{"formula": "Ag₄CuIn₃", "sg": "P3m1", "case": "(112̄0)-oriented surface, 4.6 Å thick film", "xc": "DFT (PBEsol)", "work function φ [eV]": 4.46}
{"formula": "W₂MoCrN₄", "sg": "P6̄m2", "xc": "WC", "DOS within ~0.2 eV of EF [states/eV per atom]": 0.501}
{"formula": "GeTaO₃", "sg": "C2", "xc": "DFT (PBEsol)", "ΔEf [eV atom⁻¹]": -2.08}
{"formula": "2H-BaNiO₃", "xc": "LDA+U", "atomic volume [Å³ per atom]": 12.6, "expt.": "volume = 13.20 Å³/atom (diffraction)"}
{"formula": "La2Zn7Ag", "sg": "Amm2", "xc": "r2SCAN meta-GGA", "atomic volume [Å³ per atom]": 19.8}
{"formula": "Ca₂AlSi", "case": "film, in (010) orientation,, thickness: approx. 11 Å, indexing: ordered cell, substitution: Sr for outermost Ca", "xc": "DFT (PBEsol)", "average distance from each atom to its closest neighbor [Å]": 2.801, "distance between the outermost atomic planes [Å]": 9.367, "substituent–host nearest-neighbor distance in the film [Å]": 3.050}
{"formula": "HfFe5", "sg": "F-43m", "xc": "r2SCAN meta-GGA", "elastic constant C44 [GPa]": 103.3, "maximum atom-resolved spin moment [Bohr magnetons]": 3.037, "Hill-averaged Poisson ratio": 0.262, "longitudinal acoustic velocity (polycrystalline average) [km s⁻¹]": 5.540, "aggregate shear-wave velocity VS [km s⁻¹]": 3.146, "θD from elastic constants [K]": 439.2}
{"formula": "Ti₃V", "sg": "Cmcm", "xc": "DFT-LDA", "DOS within ~0.2 eV of EF [states/eV per atom]": 1.299}
{"formula": "Y₂PdAuAl₄", "sg": "Amm2", "case": "(010)-oriented surface, 8.7 Å thick film", "xc": "PET-MAD-S 1.6 (machine-learned potential)", "E_surf [J/m^2]": 1.49}
{"formula": "NaScGe2O6", "sg": "C2/c", "case": "(001) surface, 5.3 Å film", "xc": "r2SCAN+D3(BJ)-ATM", "VBM depth below vacuum [eV]": 6.37}
{"formula": "Ti₃Ru", "sg": "Cmcm", "case": "(010)-oriented surface, 13.3 Å thick film", "xc": "HSE06 hybrid DFT", "DOS within ~0.2 eV of EF [states/eV per atom]": 0.586}
{"formula": "Sn₂Mo₂S₅Se₃", "sg": "Cm", "case": "free-standing 2D crystal, 2-layer slab", "xc": "DFT-LDA", "remark": "doubtful: the gap is so narrow that the bands may be crossed or inverted", "calculated direct band gap [eV]": 0.207}
{"formula": "V₃AlC₂", "sg": "P6₃/mmc", "case": "neutral Al_V (3-fold site), 48-atom supercell, elemental reference states", "xc": "DFT (PBEsol)", "formation energy E_f [eV]": 1.69}
{"formula": "kesterite Cu2ZnSnSe4", "sg": "I-4", "case": "Ni substituting for Sn, 1 in 5", "xc": "PBEsol+DMFT", "maximum long-time d-shell magnetic moment in the paramagnetic phase [Bohr magnetons]": 0.396, "max. d-shell μ_inst [Bohr magnetons]": 1.016}
{"formula": "Ag₆Al", "sg": "R3̄", "case": "(112̄0)-oriented surface, 3.8 Å thick film", "xc": "MS0", "remark": "doubtful", "DOS within ~0.2 eV of EF [states/eV per atom]": 0.309}
{"formula": "Y₂Pt₃ZnGa₄", "sg": "C222", "xc": "BLYP", "DOS within ~0.4 eV of EF [states/eV per atom]": 0.512}
{"formula": "TaCu₂Al", "sg": "P4/mmm", "case": "(110)-oriented surface, 6.1 Å thick film", "xc": "TM", "work function φ [eV]": 4.44}
{"formula": "Ga₅Al₃Se₄S₄", "sg": "P3m1", "case": "Sb_S (site 1 of 4), 1/12 substitution", "xc": "r2SCAN+rVV10", "remark": "doubtful: it includes the strain energy of another functional's geometry", "substitution energy E_sub [eV]": 3.15}
{"formula": "Cu2GeTe3", "sg": "Cc", "case": "Bi substituting for Ge, 1 in 6", "xc": "WC", "remark": "doubtful: it includes the strain energy of another functional's geometry", "substitution energy E_sub [eV]": 0.51}
{"formula": "YNiAl₂", "sg": "Cmmm", "xc": "r2SCAN meta-GGA", "DOS within ~0.2 eV of EF [states/eV per atom]": 0.572}
{"formula": "CaAsN", "sg": "P21/m", "case": "neutral As vacancy, 48-atom cell, from the pure elements", "xc": "PBEsol+D3(BJ)", "remark": "doubtful: it includes the strain energy of another functional's geometry", "formation energy E_f [eV]": 3.30}
{"formula": "TiIrSi", "sg": "P6̄2m", "xc": "r2SCAN meta-GGA", "ΔEf [eV atom⁻¹]": -1.05}
{"formula": "Ni₆AgS₈", "sg": "R3̄", "case": "neutral V_S (next to 1 Ag and 3 Ni), 30 atoms/cell", "xc": "DFT-LDA", "DOS within ~0.4 eV of EF [states/eV per atom]": 0.611}
{"formula": "Ge₅Si", "sg": "P2₁", "case": "neutral V_Ge (site 4 of 5), 24-atom supercell, Si-rich conditions", "xc": "DFT-LDA", "remark": "doubtful: it includes the strain energy of another functional's geometry", "formation energy E_f [eV]": 2.48}